Benchmark for C6H8N2 (P21/c)

Volume: measured: 9.10 Å³/atom (5 K, diffraction) | calculated: r2SCAN+rVV10 8.68 Å³/atom